calcite-type indium borate in R3̄c, No. 167, -0.5% biaxial strain in the (0001) plane by PBEsol => frequency of the lowest Γ-point optical mode (negative values denote imaginary frequencies) 147.1 cm-1, average high-frequency dielectric constant 3.677, polarization-averaged long-wavelength refractive index 1.917, double refraction (ne − no) -0.127; vs experimental value: unstrained InBO3 (R-3c): refractive index = 1.8782 (at 589.3 nm, in the basal plane, minimum-deviation prism)
VCoSi in F4̄3m, No. 216 by PBE => frequency of the lowest Γ-point optical mode (negative values denote imaginary frequencies) 295.5 cm-1
RuCuGa in I4mm, No. 107 by PET-OMAD-S (machine-learned potential) => frequency of the lowest Γ-point optical mode (negative values denote imaginary frequencies) 190.5 cm-1
HfPtS4 in P2/m, +2% biaxial strain in the (100) plane, other dimensions held by PBE+D3(BJ) => frequency of the lowest Γ-point optical mode (negative values denote imaginary frequencies) -73.12 cm-1
LuY2N3 in Immm by MACE-MPA-0 (machine-learned potential) => frequency of the lowest Γ-point optical mode (negative values denote imaginary frequencies) 125.1 cm-1
Ni3Cu3Al2 in P-4m2 by EAM (force field) => frequency of the lowest Γ-point optical mode (negative values denote imaginary frequencies) 104.5 cm-1
cubic sodium tetraselenophosphate in I4̄3m, No. 217 by r2SCAN => frequency of the lowest Γ-point optical mode (negative values denote imaginary frequencies) 69.99 cm-1
LiScCl4, sheet by PBE => frequency of the lowest Γ-point optical mode (negative values denote imaginary frequencies) 93.44 cm-1
TaNbSe₅ in P2/m, No. 10 by SevenNet-l3i5 (machine-learned potential) => frequency of the lowest Γ-point optical mode (negative values denote imaginary frequencies) -33.47 cm-1
hafnium germanate (HfGeO₄) in Cmmm, No. 65 by PBEsol => frequency of the lowest Γ-point optical mode (negative values denote imaginary frequencies) 127.9 cm-1
GaVC₂ in R3m, No. 160 by PET-OMat-S (machine-learned potential) => frequency of the lowest Γ-point optical mode (negative values denote imaginary frequencies) 138.0 cm-1
RbKSn₂O₃ in R3̄m, No. 166, -1% biaxial strain in the (0001) plane by PBEsol => frequency of the lowest Γ-point optical mode (negative values denote imaginary frequencies) -65.22 cm-1
FeSi2 in P4/mmm, +0.75% uniaxial strain along [100] by PET-OMat-S (machine-learned potential) => frequency of the lowest Γ-point optical mode (negative values denote imaginary frequencies) 212.8 cm-1
α-lithium nitride, +1.5% biaxial strain in the (10-10) plane by PBEsol => frequency of the lowest Γ-point optical mode (negative values denote imaginary frequencies) -89.01 cm-1
CdMgPt4 in P-6 by SevenNet-0 (machine-learned potential) => frequency of the lowest Γ-point optical mode (negative values denote imaginary frequencies) 54.48 cm-1
w-boron nitride, +2% biaxial strain in the (10-10) plane by PBEsol => frequency of the lowest Γ-point optical mode (negative values denote imaginary frequencies) 463.1 cm-1
Cr₃GaO in Pm3̄m, No. 221 by SevenNet-l3i5 (machine-learned potential) => frequency of the lowest Γ-point optical mode (negative values denote imaginary frequencies) 56.26 cm-1
rocksalt tin monophosphide in Fm3̄m, No. 225, -3% uniaxial strain along [001] by PBEsol => frequency of the lowest Γ-point optical mode (negative values denote imaginary frequencies) 101.5 cm-1
Li2VCoS4 in C2/m by SevenNet-0 (machine-learned potential) => frequency of the lowest Γ-point optical mode (negative values denote imaginary frequencies) -90.39 cm-1
BaNa2S2 in P-3m1 by LDA => frequency of the lowest Γ-point optical mode (negative values denote imaginary frequencies) 113.5 cm-1
PtCu₅ in C2/m, No. 12 by SevenNet-0 (machine-learned potential) => frequency of the lowest Γ-point optical mode (negative values denote imaginary frequencies) 69.56 cm-1
FePtNi in P3m1, No. 156 by PET-OMat-S (machine-learned potential) => frequency of the lowest Γ-point optical mode (negative values denote imaginary frequencies) 85.28 cm-1
defect chalcopyrite zinc indium selenide, +2% biaxial strain in the (001) plane, other dimensions held by PET-OMAD-S (machine-learned potential) => frequency of the lowest Γ-point optical mode (negative values denote imaginary frequencies) 65.78 cm-1
SnSi₅C₆ in P3m1, No. 156 by MACE-MPA-0 (machine-learned potential) => frequency of the lowest Γ-point optical mode (negative values denote imaginary frequencies) 82.73 cm-1
silicon carbide (SiC) in R3̄m, No. 166 by LDA => frequency of the lowest Γ-point optical mode (negative values denote imaginary frequencies) 193.2 cm-1
KAgVF6 in F-43m by PET-OMat-S (machine-learned potential) => frequency of the lowest Γ-point optical mode (negative values denote imaginary frequencies) -52.32 cm-1
VAl2 in P6/mmm by revPBE => frequency of the lowest Γ-point optical mode (negative values denote imaginary frequencies) 22.29 cm-1
InAlTe₂ in R3̄m, No. 166 by SevenNet-l3i5 (machine-learned potential) => frequency of the lowest Γ-point optical mode (negative values denote imaginary frequencies) 51.65 cm-1
AlGaO₃ in R3c, No. 161, +2% biaxial strain in the (11-20) plane by PBEsol => frequency of the lowest Γ-point optical mode (negative values denote imaginary frequencies) 177.7 cm-1, average high-frequency dielectric constant 3.856, polarization-averaged long-wavelength refractive index 1.964
InGaAlP₃ in P3m1, No. 156, -2.25% uniaxial strain along [1-100], other dimensions held by GFN1-xTB (tight binding) => frequency of the lowest Γ-point optical mode (negative values denote imaginary frequencies) 47.55 cm-1
AgCu₃O₂ in R3̄m, No. 166 by PBEsol => frequency of the lowest Γ-point optical mode (negative values denote imaginary frequencies) 80.71 cm-1
InTe in I4/mcm, +3% biaxial strain in the (001) plane by SevenNet-l3i5 (machine-learned potential) => frequency of the lowest Γ-point optical mode (negative values denote imaginary frequencies) -28.63 cm-1